| Compound | Symmetry | System | Method | Remark | Calculated E_gap [eV] | experimental value |
|---|---|---|---|---|---|---|
| CoPtCu | P3m1 | - | r2SCAN | - | 0.00 | - |
| HfSSe | - | two-dimensional (2D) nanosheet | PBE | - | 0.84 | - |
| C40 NbSi2 | P6422 | - | PBE | - | 0.00 | band gap 0 eV (a metal, no gap) |
| BaLaBiCl8 | C2 | - | PBE | - | 3.22 | - |
| KCuBrI | R3m | at a pressure of 1.5 GPa | PBE | - | 1.55 | - |
| cubic CsPbBr3 | Pm-3m | - | PBE | - | 1.55 | - |
| BeZnO2 | P3m1 | +1.5% biaxial strain parallel to (0001) | r2SCAN | - | 2.73 | - |
| Cd2HgS3 | P3m1 | +2% (0001) biaxial strain, out-of-plane dimension fixed | PBE | - | 0.29 | - |
| SnBiSbTe4 | - | two-dimensional (2D) nanosheet, +1.5% in-plane biaxial strain | PBE0@PBE | - | 1.44 | - |
| GeSb2Te4 | - | sheet | HSE06 | doubtful: the step to a band edge, which was taken from another method's bands, may not hold here | 0.63 | - |
| sphalerite-type CdSe | - | - | PBEsol | - | 0.48 | band gap 1.7 eV (zincblende, 300 K) |
| Be5Pd | F-43m | +1% biaxial strain parallel to (110) | PBE | - | 0.00 | - |
| TaNbCN | P31m | - | PBE | - | 0.00 | - |
| SnGeO4 | Cmmm | - | PBE | doubtful: the gap is so narrow that the bands may be crossed or inverted | 0.03 | - |
| Re2Ag | Cmmm | - | PBEsol | - | 0.00 | - |
| VMoSe2Te2 | - | sheet | PBE | - | 0.00 | - |
| In2GaAsSb2 | Imm2 | +1.2% biaxial strain parallel to (010) | r2SCAN | - | 0.00 | - |
| KFeZr2O6 | Amm2 | - | r2SCAN | not the ground state | 1.37 | - |
| LaLuS3 | C2/m | - | HSE06@PBE | - | 2.92 | - |
| CdHg3Br8 | P-42m | - | PBE0@PBE | - | 3.34 | - |
| TlMnF3 | Pm-3m | +1.5% uniaxial strain along [001] | LDA | - | 1.71 | - |
| CoP | Fm-3m | - | r2SCAN | - | 0.00 | - |
| HfS2 | - | two-dimensional (2D) nanosheet | HSEsol | - | 2.10 | - |
| GeBiInTe4 | P2 | - | HSE06 | - | 0.00 | - |
| TaWMo2Si8 | I-4m2 | - | SCAN | - | 0.00 | - |
| Li2TeO3 | Cc | +0.5% biaxial strain parallel to (100) | PBE0@PBE | - | 4.51 | - |
| ZnPb2O3 | - | two-dimensional (2D) nanosheet, cell parameters taken from ZnSn2O3 | HSE06 | - | 3.12 | - |
| InB2N3 | Cmc21 | +1.5% (100) biaxial strain, out-of-plane dimension fixed | PBE0@PBE | - | 2.39 | - |
| LaCrGe3 | P63/mmc | - | LDA | - | 0.00 | band gap 0 eV (hexagonal, metallic, no gap) |
| C15 SrRh2 | - | - | PW91+SOC | - | 0.00 | band gap 0 eV (a metal, no gap) |
| Rb2Mg2SbBi | P4mm | uniaxial strain ∥ [001]: +1% | GW (G₀W₀@PBE) | - | 0.92 | - |
| CoPtNi2 | P2/m | - | PBEsol | - | 0.00 | - |